Q: What does r²SCANh give for rhombohedral Zn$_{2}$Ti$_{5}$O$_{12}$ in R$\bar{3}$?
A: The average volume per atom is 10.2 A^3/atom.

Q: What does r2SCAN meta-GGA give for PdSi64 in P-43m?
A: The average volume per atom is 20.0 A^3/atom.

Task: estimate the r²SCAN+D4 result for tetragonal ScPTe in P4/nmm.
Answer: average volume per atom 22.5 A^3/atom

Task: estimate the r2SCAN meta-GGA result for hexagonal LuBO$_{3}$ in P$\bar{6}$2c.
Answer: average volume per atom 12.2 A^3/atom
Measurements on LuBO3 (R-3c) find a volume of 11.31 Å³/atom (diffraction).

Task: estimate the r2SCAN meta-GGA result for orthorhombic CaB$_{2}$C$_{14}$ in Imm2.
Answer: average volume per atom 11.3 A^3/atom

Q: What does r2SCAN meta-GGA give for Pt15Sn14S18 in R3?
A: The average volume per atom is 19.8 A^3/atom.

Q: What does r²SCAN+rVV10 give for BaSn5S6 in Pmn21?
A: The average volume per atom is 25.8 A^3/atom.

Task: estimate the r²SCAN+rVV10 result for rhombohedral Li$_{2}$Sr$_{5}$Ca$_{10}$Si$_{4}$S$_{18}$ in R$\bar{3}$m.
Answer: average volume per atom 23.2 A^3/atom